{"formula": "ordered Cd0.375Hg0.625O", "sg": "P1", "case": "under 4 GPa pressure", "xc": "r2SCAN+D3(BJ)", "atomic volume [Å^3/atom]": 14.0}
{"formula": "BaPt4O8", "sg": "R-3m", "xc": "SevenNet-l3i5 (machine-learned potential)", "atomic volume [Å^3/atom]": 16.5}
{"formula": "KCu4S3", "sg": "P4/mmm", "case": "+1% biaxial strain in the (001) plane", "xc": "HSE03", "atomic volume [Å^3/atom]": 17.9}
{"formula": "Y3C2", "sg": "R-3m", "xc": "SevenNet-0 (machine-learned potential)", "atomic volume [Å^3/atom]": 20.9}
{"formula": "Nb3W2Mo3", "sg": "Immm", "case": "ε_biax = -1% in the (001) plane", "xc": "DFT-HSE06", "atomic volume [Å^3/atom]": 16.1}
{"formula": "Sr2SnBr8", "sg": "C2/m", "xc": "DFT-PBEsol", "atomic volume [Å^3/atom]": 32.8}
{"formula": "ordered Sn0.6Si0.4", "sg": "R-3m", "case": "under 0.5 GPa pressure", "xc": "optPBE-vdW", "atomic volume [Å^3/atom]": 29.6}
{"formula": "ScOI", "sg": "Pmmn", "xc": "SevenNet-0+D3(BJ) (machine-learned potential)", "atomic volume [Å^3/atom]": 23.0}
{"formula": "HfFe2B2", "sg": "I4/mmm", "case": "+1.5% biaxial strain in the (001) plane", "xc": "DFT-PBEsol", "atomic volume [Å^3/atom]": 10.3}
{"formula": "Nb2TaN3", "sg": "I4/mmm", "xc": "DFT-PBEsol", "atomic volume [Å^3/atom]": 10.5}
{"formula": "SrS", "sg": "Pm-3m", "case": "at 4.5 GPa", "xc": "SevenNet-l3i5 (machine-learned potential)", "atomic volume [Å^3/atom]": 23.0, "lab value": "SrS (Fm-3m) at ambient pressure: volume 27.14 Å³/atom (diffraction)"}
{"formula": "C7H8Cl2O4", "sg": "C2", "case": "at 2 GPa", "xc": "rVV10", "atomic volume [Å^3/atom]": 9.9, "lab value": "C7H8Cl2O4 (C2) at ambient pressure: volume 11.42 Å³/atom (100 K, diffraction)"}
{"formula": "C6H7N3OS", "sg": "P21/c", "case": "under 4 GPa pressure", "xc": "r2SCAN+D3(BJ)-ATM", "atomic volume [Å^3/atom]": 8.6, "lab value": "C6H7N3OS (P21/c) at ambient pressure: volume 10.95 Å³/atom (293 K, diffraction)"}
{"formula": "U3Si2C2", "sg": "I4/mmm", "xc": "DFT-HSE06", "remark": "doubtful: it relaxed to a cell whose proportions differ from the given one's by over 8%", "atomic volume [Å^3/atom]": 16.7}
{"formula": "cubic Mg2Ge", "case": "uniaxial [001] strain of +2%", "xc": "DFT-PBEsol", "atomic volume [Å^3/atom]": 21.7}
{"formula": "Nb3Mn2Pd", "sg": "P4/mmm", "xc": "MACE-MPA-0 (machine-learned potential)", "atomic volume [Å^3/atom]": 15.3}
{"formula": "ordered LaPd2Ga0.5Al1.5", "sg": "P-4m2", "xc": "MS-PBEl", "atomic volume [Å^3/atom]": 19.6}
{"formula": "HfV2C2", "sg": "C2/m", "case": "C2/m site ordering", "xc": "DFT-r2SCAN", "atomic volume [Å^3/atom]": 11.8}
{"formula": "C10H24Cu2N4O8", "sg": "P-1", "case": "at 0.5 GPa", "xc": "r2SCAN+D3(BJ)", "remark": "not the ground state", "atomic volume [Å^3/atom]": 8.1, "lab value": "C10H24Cu2N4O8 (P-1) at ambient pressure: volume 8.57 Å³/atom (123 K, diffraction)"}
{"formula": "CaBr2", "sg": "Pnma", "xc": "DFT-PBEsol", "atomic volume [Å^3/atom]": 32.9, "lab value": "CaBr2 (Pnnm): volume 32.74 Å³/atom (diffraction)"}
{"formula": "BiNS2Cl6", "sg": "Immm", "xc": "r2SCAN+D3(BJ)", "atomic volume [Å^3/atom]": 26.1}
{"formula": "SrCd6ZnAg3", "sg": "Amm2", "case": "under 2 GPa pressure", "xc": "DFT-r2SCAN", "atomic volume [Å^3/atom]": 21.4}
{"formula": "Pt4S3Se3Te2", "sg": "Cm", "xc": "r2SCAN+D3(BJ)", "atomic volume [Å^3/atom]": 20.9}
{"formula": "TiMo3S6Te2", "sg": "P3m1", "case": "ε_biax = +0.8% in the (0001) plane", "xc": "r2SCAN+D3(BJ)", "atomic volume [Å^3/atom]": 20.0}